Rh2Sb [Fm-3m] by DFT-PBEsol => formation enthalpy -0.3 eV atom⁻¹
CaCdGe [P4/nmm] by DFT-HSE06 => electronic density of states near the Fermi level (within about 0.2 eV) 0.136 states/eV per atom, modulus of rigidity (Hill average) 31.81 GPa, modulus of elasticity (Hill average) 79.11 GPa, single-crystal elastic constant C11 101.4 GPa, single-crystal elastic constant C12 20.67 GPa, single-crystal elastic constant C13 30.33 GPa
B2 TiAl [Pm-3m] by DFT-PBEsol => formation enthalpy -0.3 eV atom⁻¹; vs observed: TiAl (P4/mmm): formation enthalpy -72.7 kJ/mol
AlGeLi [F-43m], on the lattice of LiAlSi by DFT-PBEsol => electronic density of states near the Fermi level (within about 0.2 eV) 0.034 states/eV per atom